Simulation summary

crystal  space group  case  method  remark  result  observed
Bi2In3SbTe9  Cm  sheet, 2 layers  HISS+SOC  -  theoretical electronic band gap 0.41 eV  -
RbAuC2  P4/mmm  Ba substituting for Rb, 1 in 8  LDA  -  theoretical largest E_g near the Fermi energy 1.755 eV; theoretical HOMO-LUMO energy gap ΔE_HL 0.000 eV  -
Hf3ZrS2Se6  Pm  -  LDA  -  electron band mass 0.44 m₀  -
GaAl2B2As5  R3m  -  r²SCAN  -  volume per atom 19.1 Å³/atom  -
Y2Pd6B  R-3m  (0001) surface, 9.3 Å film  PBEsol+DMFT  -  largest paramagnetic-state d-shell local moment at long times 0.020 Bohr magnetons; largest instantaneous d-shell magnetic moment 0.736 Bohr magnetons; mass enhancement factor 1.009  -
C14 TaCo2  -  gallium substituting for cobalt (Ga_Co) (site 2 of 2), 12.5% Ga  r²SCAN  -  unit-cell parameter a 4.807 Å; unit cell dimension c 7.853 Å; avg. dopant–NN distance (6 neighbors) 2.433 Å; relative variation of the volume per atom 2.540 %  -
SiO2  P2_1/c  (001)-oriented surface, 12.3 Å film  r²SCAN  -  surface energy γ 0.65 J/m²  SiO2 (phase not stated): mean surface energy = 0.2577 J/m² (powder, filler surface in air, sum of dispersion and polar components, gravimetric wetting measurement)
HoCu2In  Fm-3m  -  GGA-PBEsol  -  unit-cell parameter a 6.536 Å  a = 6.576 Å (diffraction)
ζ′-Au5Sn  -  -  optB86b-vdW  -  DOS within ~0.4 eV of E_F 0.283 states/eV per atom  -
beta-WB  -  (100)-oriented surface, 4.7 Å film  r²SCAN  -  electron work function 4.63 eV  -
Zr4AgZn  P4/mmm  neutral zinc-on-zirconium antisite (Zn_Zr) (13-fold site), 24-atom cell, from the pure elements  BEEF-vdW  doubtful: it includes the strain energy of another functional's geometry  defect formation energy 0.01 eV  -
Pt3Al  I4/mcm  nickel substituting for platinum (Ni_Pt) (site 1 of 2), 1 in 24  r²SCAN  -  substitutional energy 0.47 eV  -
Au10Zn2Bi  P-1  gallium substituting for zinc (Ga_Zn) (site 1 of 2), 1 in 4  HSE12s  -  DOS within ~0.4 eV of E_F 0.267 states/eV per atom  -
NbW3Se6Te2  Pm  neutral tellurium-on-selenium antisite (Te_Se) (site 3 of 6), 24-atom cell, from the pure elements  SevenNet-0 (machine-learned potential)  doubtful: it includes the strain energy of another functional's geometry  defect formation energy 0.67 eV  -
Co2Ni3Cu2  I4mm  (100)-oriented surface, 3.7 Å film  GGA-PBEsol  -  DOS within ~0.2 eV of E_F 1.157 states/eV per atom; spin polarization near the Fermi level -72.35 %; maximum local spin moment 1.953 Bohr magnetons  -
Al5P2As2Sb  Cm  -  GGA-PBEsol  without LO-TO splitting  maximum zone-center phonon frequency (no LO-TO splitting) 420 cm-1  -
CaY2Cu6  P6/mmm  -  GGA-PBEsol  -  elastic tensor component C33 85.17 GPa; elastic tensor component C44 26.55 GPa; Poisson's ratio from the Hill-averaged bulk and shear moduli 0.364; aggregate compressional wave velocity V_P 4.239 km/s; polycrystalline shear wave velocity 1.960 km/s; Debye characteristic temperature from elastic data 251.2 K  -
Nb4AlSiC2  P-6m2  (11-20)-oriented surface, 4.7 Å film  HSE  -  DOS within ~0.2 eV of E_F 0.310 states/eV per atom  -
HfSi2C3  P3m1  indium substituting for silicon (In_Si) (site 3 of 4), 1 in 16  HSE  doubtful: it includes the strain energy of another functional's geometry  substitutional energy 3.80 eV  -
Pb3CdS4  Imm2  (100)-oriented surface, 4.1 Å film  HSE12+SOC  -  theoretical electronic band gap 2.92 eV  -
Ba2NH  P-3m1  (11-20)-oriented surface, 9.6 Å film  HSE  -  valence band maximum below the vacuum level 2.19 eV  -
SrSeO3  Pnma  Fe substituting for Se, 1 in 8  HSE  -  theoretical largest E_g near the Fermi energy 2.535 eV; theoretical HOMO-LUMO energy gap ΔE_HL 2.535 eV; net spin magnetic moment per cell 4 Bohr magnetons; maximum local spin moment 3.068 Bohr magnetons  -
LaAuCu4  F-43m  platinum substituting for gold (Pt_Au), 1 in 4  r²SCAN  -  substitutional energy -0.27 eV  -
CsHg  P-1  gold substituting for mercury (Au_Hg) (7-fold site), 1 in 16  optPBE-vdW  doubtful: it includes the strain energy of another functional's geometry  substitutional energy -0.31 eV  -
YPt2Ge2  P4/nmm  neutral platinum vacancy (V_Pt) (4-fold site), 30-atom cell, from the pure elements  optB88-vdW  doubtful: it includes the strain energy of another functional's geometry  defect formation energy 0.38 eV  -
YLu2ScO6  R3  -  DD-RSH-CAM  -  theoretical largest E_g near the Fermi energy 7.593 eV; theoretical HOMO-LUMO energy gap ΔE_HL 7.593 eV  -
9R Li  R-3m  (0001)-oriented surface, 22.3 Å film  r²SCAN  -  surface energy γ 0.55 J/m²  -
wurtzite ZnS  P63mc  Ag substituting for Zn, 1 in 18  r²SCAN  doubtful  net spin magnetic moment per cell 0.414 Bohr magnetons; maximum local spin moment 0.075 Bohr magnetons  -
KAlS2  C2  neutral interstitial potassium (K_i), 32-atom cell, from the pure elements  GGA-PBEsol  -  defect formation energy 0.36 eV  -
rock-salt LuS  Fm-3m  -  GGA-PBEsol  -  DOS within ~0.4 eV of E_F 0.388 states/eV per atom  -
AlB2-type YB2  P6/mmm  -  AM05  -  DOS within ~0.4 eV of E_F 0.357 states/eV per atom  -
RhAs  Pnma  (100) surface, 11.2 Å film  HSE  -  DOS within ~0.2 eV of E_F 0.327 states/eV per atom  -